First-principles data

At the MACE-MPA-0 (machine-learned potential) level, hexagonal Co2Ag2GaSb [P-6m2] (remark: without LO-TO splitting) shows a highest optical phonon frequency at Γ of 203 cm⁻¹.
According to PBEsol, willemite-II silicon nitride (+0.5% biaxial strain in the (001) plane) (remark: without LO-TO splitting) has a highest optical phonon frequency at Γ of 916 cm⁻¹. As measured, unstrained Si3N4 (P63/m) has a highest zone-centre phonon of 1047 cm⁻¹ (Raman).
At the PBEsol level, cubic LiZrCoSi [F-43m] (remark: without LO-TO splitting) shows a highest optical phonon frequency at Γ of 485 cm⁻¹.
According to SevenNet-0 (machine-learned potential), tetragonal Ti2Rh2Co2ZnAl [P-4m2] (remark: without LO-TO splitting) has a highest optical phonon frequency at Γ of 291 cm⁻¹.
According to MACE-MPA-0 (machine-learned potential), rhombohedral ScSbLa2O6 [R3] (remark: without LO-TO splitting) has a highest optical phonon frequency at Γ of 577 cm⁻¹.
According to MACE-MPA-0+D3(BJ) (machine-learned potential), tetragonal SrMgTi2N4 [P4mm] (remark: without LO-TO splitting) has a highest optical phonon frequency at Γ of 804 cm⁻¹.
At the MACE-MPA-0 (machine-learned potential) level, hcp nickel [P6_3/mmc] (remark: without LO-TO splitting) shows a highest optical phonon frequency at Γ of 284 cm⁻¹.
At the PBEsol level, CoCu3Sn4 [P-3m1] (remark: without LO-TO splitting) shows a highest optical phonon frequency at Γ of 239 cm⁻¹.
According to r2SCAN, a two-dimensional crystal of chromium ditelluride (remark: without LO-TO splitting) has a highest optical phonon frequency at Γ of 213 cm⁻¹.
According to rigid-ion Morse (force field), monoclinic gadolinium stannate [C2/m] (remark: without LO-TO splitting) has a highest optical phonon frequency at Γ of 875 cm⁻¹. Measurements on Gd2Sn2O7 (Fd-3m) find a highest zone-centre phonon of 741 cm⁻¹ (Raman).
At the MACE-MPA-0 (machine-learned potential) level, trigonal Al2BN2Sb [P3m1] (remark: without LO-TO splitting) shows a highest optical phonon frequency at Γ of 1062 cm⁻¹.
At the PBEsol level, hexagonal GaSeF [P6_3mc] (remark: without LO-TO splitting) shows a highest optical phonon frequency at Γ of 300 cm⁻¹.
According to HISS, tetragonal Mg3BeN2O [P4/mmm] (remark: without LO-TO splitting) has a highest optical phonon frequency at Γ of 1356 cm⁻¹.
At the optB88-vdW level, rhombohedral As2SeTe2 [R-3m] (remark: without LO-TO splitting) shows a highest optical phonon frequency at Γ of 211 cm⁻¹.
At the PET-OMat-S (machine-learned potential) level, cubic Ta7Ge [Pm-3] (remark: without LO-TO splitting) shows a highest optical phonon frequency at Γ of 225 cm⁻¹.
At the MACE-MPA-0 (machine-learned potential) level, tetragonal CsMg4PAs2 [P4/mmm] (remark: without LO-TO splitting) shows a highest optical phonon frequency at Γ of 278 cm⁻¹.
At the r2SCAN level, tetragonal Fe2AlSi [P4/mmm] (remark: without LO-TO splitting) shows a highest optical phonon frequency at Γ of 384 cm⁻¹.
According to MACE-MPA-0 (machine-learned potential), TaSi3C4 [Amm2] (remark: without LO-TO splitting) has a highest optical phonon frequency at Γ of 690 cm⁻¹.
At the PET-MAD-S 1.6 (machine-learned potential) level, monoclinic Hf6AlGa2N3 [C2/m] (remark: without LO-TO splitting) shows a highest optical phonon frequency at Γ of 538 cm⁻¹.
At the rev-vdW-DF2 level, hexagonal BaAlGe [P-6m2] (remark: without LO-TO splitting) shows a highest optical phonon frequency at Γ of 327 cm⁻¹.
According to MACE-MPA-0 (machine-learned potential), rhombohedral PdCo2Si4 [R-3m] (remark: without LO-TO splitting) has a highest optical phonon frequency at Γ of 358 cm⁻¹.
At the PET-OMAD-S (machine-learned potential) level, Ta4W2Mo3 [P-3m1] (remark: without LO-TO splitting) shows a highest optical phonon frequency at Γ of 227 cm⁻¹.
According to MACE-MPA-0 (machine-learned potential), tetragonal SrGaAlSe4 [P4/nbm] (remark: without LO-TO splitting) has a highest optical phonon frequency at Γ of 375 cm⁻¹.
According to SevenNet-0 (machine-learned potential), AuCu4NiSn2 [Amm2] (remark: without LO-TO splitting) has a highest optical phonon frequency at Γ of 203 cm⁻¹.